| formula | space group | theory | remark | formation energy [eV/atom] | lab value |
|---|---|---|---|---|---|
| HgSe | No. 139 | HSE06 | doubtful: it includes the strain energy of another functional's geometry | 0.0 | HgSe (α, F-43m): formation enthalpy -60 kJ/mol (298.15 K, third-law evaluation, gas flow vapour pressure) |
| Ca2Ni3Ga | R-3m | HSE06 | - | -0.3 | - |
| La2NiHgO6 | No. 148 | LDA | doubtful: it includes the strain energy of another functional's geometry | -2.2 | - |
| InGaPSb | No. 47 | PET-OMAD-S (machine-learned potential) | - | 0.2 | - |
| HfNbCPb | P-3m1 | PBEsol | - | -0.5 | - |
| ordered YSn0.75Si1.25 | No. 5 | PBEsol | - | -0.5 | - |
| Nb3Hf2Ta3C8 | P2/m | HSE06 | doubtful: it includes the strain energy of another functional's geometry | -0.8 | - |
| NiAl | No. 166 | SCAN | doubtful: it includes the strain energy of another functional's geometry | -0.5 | NiAl (Pm-3m): formation enthalpy -120 kJ/mol (give or take 0.041, by oxide melt solution calorimetry) |